Simulation summary

formula & space group & theory & atomic volume [Å^3/atom] & experimental value \\
\hline
IrCoYB₂ & I-4m2 & r2SCAN meta-GGA & 13.0 & - \\
MgO & Ibam & r2SCAN meta-GGA & 11.5 & MgO (Fm-3m): volume 9.35 Å³/atom (300 K, diffraction) \\
PaCu₂K₂Se₄ & C2/m & r²SCAN+rVV10 & 24.8 & - \\
AuPd₆Te & Fm-3m & r2SCAN meta-GGA & 16.0 & - \\
Sc2SeS & R-3m & r2SCAN meta-GGA & 19.0 & - \\
Zn₂Au & Pnma & r2SCAN meta-GGA & 15.5 & - \\
Ni₆ScGe₆ & P6/mmm & r2SCAN meta-GGA & 13.2 & volume 13.41 Å³/atom (diffraction) \\
C4H12Br4Se2Te & P21/c & r²SCAN+rVV10 & 15.4 & volume 15.49 Å³/atom (100 K, diffraction) \\
AmNaCs₂I₆ & Fm-3m & r²SCAN+rVV10 & 45.6 & - \\
Ru₃PtY₂Ba₆O₁₈ & P3m1 & r2SCAN meta-GGA & 14.7 & - \\
Cs₈Sb₂Te & Immm & r²SCAN+rVV10 & 49.7 & - \\
ZnNb₅ & Cmmm & r2SCAN meta-GGA & 17.4 & - \\
La₄Sr₃Te₈ & C2/m & r²SCAN+rVV10 & 37.0 & - \\
PuTl₂GeTe₄ & P2/m & r²SCAN+rVV10 & 33.0 & - \\
Ni2Pd5 & I4/mmm & r2SCAN meta-GGA & 13.8 & - \\
Zn₅Ni₄La₂ & Fmmm & r2SCAN meta-GGA & 16.8 & - \\
PbTl₂Ge₂S₆ & C2/c & r²SCAN+rVV10 & 26.1 & - \\
Pt₄Pd₅Si₄ & I4/m & r2SCAN meta-GGA & 14.4 & - \\
Bi₂PdMg₂ & Ibam & r2SCAN meta-GGA & 24.2 & - \\
Mg₂NaRbSb₂ & P4mm & r²SCAN+rVV10 & 31.2 & - \\
Al₆Zn₂Ni & P-62m & r2SCAN meta-GGA & 15.0 & - \\
CoAg₅F₈ & I-4 & r²SCAN+U & 13.1 & - \\
KBaAsS4 & P21/m & r²SCAN+rVV10 & 28.1 & - \\
RuY₂F₂ & I4/mmm & r2SCAN meta-GGA & 16.2 & - \\
Ni₂CaSiAs & I4mm & r2SCAN meta-GGA & 15.6 & - \\
Am₂CoRaS₅ & I4/mcm & r2SCAN meta-GGA & 23.1 & - \\
Al₂CdSe₂S₂ & C2 & r2SCAN meta-GGA & 24.4 & - \\
RuV₁₂Si₃ & Pmmm & r2SCAN meta-GGA & 12.9 & - \\
Zn12Bi & I4/mmm & r2SCAN meta-GGA & 15.8 & - \\
SnLaCa₂ & P4/mmm & r2SCAN meta-GGA & 32.5 & - \\
K₄Br₂ClF & Imma & r²SCAN+rVV10 & 29.4 & - \\
AuMgBa₂ & Amm2 & r2SCAN meta-GGA & 38.5 & - \\